| compound | symmetry | method | remark | highest Γ-point phonon frequency [cm⁻¹] | experimental value |
|---|---|---|---|---|---|
| monoclinic ZrO₂ | - | r²SCAN | without LO-TO splitting | 748 | highest zone-centre phonon = 753 cm⁻¹ (monoclinic, powder, Raman spectroscopy) |
| CuZnBi | F4̄3m, no. 216 | GGA-PBEsol | without LO-TO splitting | 156 | - |